Simulation summary

Task: estimate the PBE0 result for alpha-WSnO4 (sheared by +3.6% between the [010] and [001] axes).
Answer: calculated smallest direct gap 2.909 eV
As measured, unstrained WSnO4 (β, P213) has an optical gap of 2.91 eV (powder, microcubes).

Q: What does DFT (r2SCAN) give for Ba3HfTi2O9 (Amm2) (ε_biax = -2.25% in the (010) plane, all other strains zero)?
A: The mean distance to the nearest neighbour is 2.093 Å, the shortest distance from Hf to its first shell of neighbours is 2.027 Å and the longest distance from Hf to its first shell of neighbours is 2.059 Å.

Q: What does DFT (LDA) give for HfVPb3S10 (P3m1) (on the lattice of HfVSn3S10)?
A: The density of states within about 0.4 eV of the Fermi level is 0.320 states/eV per atom, the spin polarisation near the Fermi level is 47.91 % and the largest spin moment on one atom is 1.212 μB.

Task: estimate the DFT-PBEsol result for La6CuAuAl6Si4 (P-62m) (ε_biax = +4.5% in the (0001) plane, all other strains zero).
Answer: calculated band gap 0.0 eV

Q: What does DFT-PBEsol give for Mg3ZnGa2P2N8 (P1)?
A: The mean electron mass is 0.31 m_e.

Task: estimate the TM result for In7GaSe4S4 (P3m1) ((0001) in-plane biaxial strain of -3%).
Answer: calculated band gap 1.3 eV

Q: What does HSE06+D3 give for Hf4SnS9Se (P3m1)?
A: The calculated smallest direct gap is 2.202 eV and the hole mass (harmonic mean over directions) is 0.318 m_e.

Task: estimate the DFT (r2SCAN) result for V2MoO8 (Cmm2) (ε_[100] = +0.75%, uniaxial).
Answer: lattice constant a 3.682 Å, lattice constant b 19.17 Å, lattice constant c 4.057 Å, density 3.779 g/cm³, mean distance to the nearest neighbour 1.732 Å and shortest distance from Mo to its first shell of neighbours 1.703 Å
In experiments on V2MoO8 (Cmm2), a = 3.62, b = 19.4, c = 4.13 Å (diffraction, on the paper's own axes).

Q: What does BLYP give for Mg3Ag4Al (I4/mmm) (remark: doubtful: it includes the strain energy of another functional's geometry)?
A: The energy of formation is -0.2 eV/atom.

Q: What does DFT-PBEsol give for CuBr (P63mc) (under 3 GPa pressure)?
A: The lattice constant a is 3.868 Å, the lattice constant c is 6.420 Å, the density is 5.727 g/cm³, the mean distance to the nearest neighbour is 2.372 Å and the mean distance from the Cu site to its 4 nearest neighbours is 2.382 Å.
Measurements on CuBr (sphalerite, F-43m) at ambient pressure find a density of 5.26 g/cm³ (shock-synthesized, metastable contracted cell). Measurements on CuBr (wurtzite, P63mc) at ambient pressure find a = 4.06, c = 6.66 Å (298 K).

Q: What does DFT-PBEsol give for BaCa4Te3Se2 (Cm) ((010) in-plane biaxial strain of -1.2%)?
A: The hole mass (harmonic mean over directions) is 0.348 m_e, the energy relative to the unstrained cell is 2.267 meV/atom and the mean in-plane stress, positive in tension is -1.001 GPa.

Q: What does DFT (r2SCAN) give for LaPt5 (P6/mmm)?
A: The volume is 19 Å³/atom.
In the lab, it shows a volume of 18.42 Å³/atom (diffraction).

Task: estimate the GW (G0W0@r²SCAN) result for HfZrMo4O16 (C2) ((001) in-plane biaxial strain of -0.5%).
Answer: calculated band gap 4.6 eV

Q: What does DFT-PBEsol give for SbGa3Se4Te2 (Cm)?
A: The mean electron mass is 0.45 m_e.

Q: What does EAM (force field) give for TiPd2Ag4 (C2/m) (at 20 GPa)?
A: The volume is 15 Å³/atom.

Q: What does DFT-PBEsol give for Cd5CuO6 (P31m)?
A: The net moment is 0.1 μB/atom.

Task: estimate the hybrid DFT (HSE06) result for Mg2PbO4 (C2/m) (remark: doubtful: it includes the strain energy of another functional's geometry).
Answer: energy of formation -1.9 eV/atom

Task: estimate the DFT (LDA) result for CaPtGe2 (R-3m).
Answer: volume 19 Å³/atom

Q: What does PBEsol+DMFT give for Ti4Mo3 (Cm) ((010) in-plane biaxial strain of -2%)?
A: The largest lasting moment of a d shell in the paramagnet is 0.182 μB, the largest instantaneous moment of a d shell is 1.754 μB and the mass enhancement of the quasiparticles is 1.157.

Task: estimate the SevenNet-l3i5 (machine-learned potential) result for WMoCo8Al2 (P3m1) (remark: without LO-TO splitting).
Answer: top optical phonon 369 cm-1

Task: estimate the r²SCAN+D3(BJ) result for thiourea phase V (CH4N2S).
Answer: volume 10 Å³/atom
As measured, CH4N2S (Pnma) has a volume of 11.27 Å³/atom (diffraction).

Q: What does BLYP give for La2PdZnSb2O2 (P-4m2)?
A: The density of states within about 0.2 eV of the Fermi level is 0.295 states/eV per atom.

Task: estimate the rVV10 result for n-butane (C4H10) ((001) in-plane biaxial strain of -3.6%).
Answer: energy relative to the unstrained cell 2.332 meV/atom and mean in-plane stress, positive in tension -1.159 GPa

Q: What does DFT (r2SCAN) give for MoP (P63/mmc) ((0001) in-plane biaxial strain of +2%) (remark: without LO-TO splitting)?
A: The top optical phonon is 443 cm-1.
In experiments on unstrained MoP (P-6m2), the highest zone-centre phonon is 409 cm⁻¹ (single crystal, Raman at room temperature).